DFT results

Task: estimate the MACE-MPA-0 (machine-learned potential) result for SrPbZr2O6 [Pmm2] (remark: without LO-TO splitting).
Answer: highest Γ-point phonon frequency 719 cm^-1

Task: estimate the DFT-PBE result for CoPd2Ni [Cmmm].
Answer: atomic volume 13.3 A^3/atom

Q: What does DFT-r2SCAN give for YCoNi4 [Cmmm]?
A: The net spin moment is 0.53 μ_B/atom.

Task: estimate the SevenNet-0 (machine-learned potential) result for In2GaAlO6 [R3].
Answer: elastic constant C44 57.48 GPa, ν_H 0.310, longitudinal sound velocity v_l (polycrystalline) 6.236 km s⁻¹, polycrystalline transverse sound velocity 3.271 km s⁻¹ and Debye temperature from elastic wave velocities 488.9 K

Task: estimate the SevenNet-0 (machine-learned potential) result for Cs2CuBiF6 [P4/mmm].
Answer: B_0 23 GPa

Q: What does DFT-r2SCAN give for ScGa2AlSe6 [R3] (remark: doubtful)?
A: The electron effective mass is 0.44 m₀.

Q: What does DFT-PBE give for CaSi2 [P4132] (remark: without LO-TO splitting)?
A: The highest Γ-point phonon frequency is 442 cm^-1.
Measurements on CaSi2 (layered Zintl phase, R-3m) find a highest zone-centre phonon of 415 cm⁻¹ (powder, Raman spectroscopy).

Q: What does DFT-PBEsol give for 9R Li (under uniaxial strain of +1% in the [0001] direction)?
A: The lowest optical-branch frequency at the BZ center (negative for an imaginary mode) is 87.86 cm^-1.

Task: estimate the MACE-MPA-0 (machine-learned potential) result for MgPbZn2Te4 [P-4m2].
Answer: lowest optical-branch frequency at the BZ center (negative for an imaginary mode) 17.37 cm^-1

Q: What does DFT-PBEsol give for Ti2SeS [Pmm2]?
A: The theoretical band-gap energy is 0.00 eV.

Task: estimate the DFT-r2SCAN result for Y2Zn2MnO7 [P-421m].
Answer: net spin moment 0.25 μ_B/atom

Task: estimate the MACE-MPA-0 (machine-learned potential) result for KLaNb2O6 [P4/mmm].
Answer: formation energy -2.82 eV atom⁻¹

Q: What does DFT-PBEsol give for MgSnN2 [Pna21] (remark: doubtful)?
A: The ⟨ε_∞⟩ is 6.219 and the directionally averaged long-wavelength refractive index is 2.494.

Task: estimate the DFT (LDA) result for MnNi2Cu [Cmmm] (under uniaxial strain of +1% in the [100] direction).
Answer: longest Mn–neighbour distance in the first coordination sphere 2.514 Å and mean strain normal to the load axis -0.311 %

Q: What does PET-OMat-S (machine-learned potential) give for LuNiFeO4 [R3m] (remark: without LO-TO splitting)?
A: The highest Γ-point phonon frequency is 645 cm^-1.

Task: estimate the DFT-PBEsol result for Ni3Cu3Sn2 [Pmm2] ((100) in-plane biaxial strain of +2%).
Answer: DOS near E_F (about ±0.2 eV) 0.530 states/eV per atom, E_strain 6.800 meV/atom and average in-plane stress (tensile positive) 4.191 GPa